| Formula | Space group | Case | Theory | Remark | Result | expt. |
|---|---|---|---|---|---|---|
| AlNi intermetallic | No. 166 | - | optB86b-vdW | - | calculated band gap 0.00 eV | AlNi (CsCl structure, Pm-3m): band gap 0 eV (metallic, no gap) |
| barium strontium chloride (Ba2SrCl6) | No. 189 | under +4.5% shear between [1-100] and [0001] | DFT (r2SCAN) | - | lowest q = 0 optical phonon frequency ν_opt (minus sign if imaginary) 54.11 cm⁻¹; direction-averaged optical dielectric constant 3.100; n_avg (long-wavelength limit, mean over directions) 1.761 | - |
| Ag2Au2SnPbO4 | C2 | -1% biaxial strain in the (001) plane | DD-r²SCANH | - | calculated direct band gap 1.931 eV | - |
| Ca4BiTe2Cl | I4/mmm | - | PET-OMAD-S (machine-learned potential) | - | formation enthalpy -1.54 eV atom⁻¹ | - |
| tungsten aluminum oxide (WAlO4) | No. 12 | -2% isotropic strain within the (001) plane | DFT (r2SCAN) | without LO-TO splitting | highest-frequency Γ mode without LO–TO splitting 912 cm⁻¹ | - |
| La2Pt4ZnAg3 intermetallic | No. 21 | +2% isotropic strain within the (100) plane | hybrid DFT (HSE06) | - | average volume per atom 21.1 Å3/atom | - |
| Si7C | No. 115 | +0.5% isotropic strain within the (001) plane | DFT (r2SCAN) | - | calculated band gap 0.00 eV | - |
| Pd2CuSn4 intermetallic | No. 166 | -1.6% isotropic strain within the (10-10) plane | MACE-MPA-0 (machine-learned potential) | without LO-TO splitting | highest-frequency Γ mode without LO–TO splitting 202 cm⁻¹ | - |
| CaGeTe2 | No. 166 | pressure: 3 GPa | DFT (PBEsol) | - | average volume per atom 27.1 Å3/atom | - |
| Bi2O2Te | No. 139 | - | hybrid DFT (HSE06) | - | average volume per atom 20.1 Å3/atom | - |
| MoAl2 intermetallic | No. 63 | - | DFT (r2SCAN) | doubtful | free-carrier plasma energy averaged over all directions 1.937 eV; ρ_0λ averaged over transport directions 37.28 10⁻¹⁶ Ω m² | - |
| LaIrCu | P-6m2 | - | rSCAN | - | N(E) within ~0.2 eV of E_F 0.657 states/eV per atom; avg. Fermi velocity v_F 3.571 10⁵ m/s | - |
| HfMnIrRh intermetallic | No. 216 | - | PET-OMat-S (machine-learned potential) | without LO-TO splitting | highest-frequency Γ mode without LO–TO splitting 195 cm⁻¹ | - |
| Cd4Hg2SeTe5 | No. 156 | - | DFT (r2SCAN) | without LO-TO splitting | highest-frequency Γ mode without LO–TO splitting 180 cm⁻¹ | - |
| HfZr2S6 | P-31m | - | HSE06+D3(BJ) | - | lowest q = 0 optical phonon frequency ν_opt (minus sign if imaginary) 63.42 cm⁻¹ | - |
| KRb2Cu3AsP | R3m | - | DFT (PBEsol) | - | compression modulus 26 GPa | - |
| Bi2Si2O7 | C2/m | at 12 GPa | DFT (r2SCAN) | - | static relative permittivity 15.7 | - |
| rutile MgF2 | No. 136 | initial structure: rutile | DFT (PBEsol) | without LO-TO splitting | highest-frequency Γ mode without LO–TO splitting 507 cm⁻¹ | highest zone-centre phonon 511.2 cm⁻¹ (rutile, single crystal, 300 K, Raman spectroscopy) |
| Hf2B | R-3m | - | PET-OMAD-S (machine-learned potential) | - | formation enthalpy -0.52 eV atom⁻¹ | - |
| Cu2ScAlO2Te2 | No. 99 | - | MACE-MPA-0 (machine-learned potential) | - | formation enthalpy -1.42 eV atom⁻¹ | - |
| TiCrRu5Ir intermetallic | No. 38 | - | TM | - | calculated band gap 0.00 eV | - |
| Mn2Ni3Cu intermetallic | No. 123 | constrained to the Mn2Pd3Cu lattice | DFT (PBEsol) | - | mean nearest-neighbour distance 2.627 Å; ⟨d_NN⟩ (Ni site, 12-fold coordination) 2.687 Å | - |
| cesium gold fluoride (CsAuF6) | No. 148 | -2% isotropic strain within the (10-10) plane | DFT (r2SCAN) | without LO-TO splitting | highest-frequency Γ mode without LO–TO splitting 625 cm⁻¹ | unstrained CsAuF6 (R-3): highest zone-centre phonon 640 cm⁻¹ (powder, infrared absorption) |
| AlTlZnSeTe3 | No. 1 | - | HSE12 | - | average volume per atom 31.2 Å3/atom | - |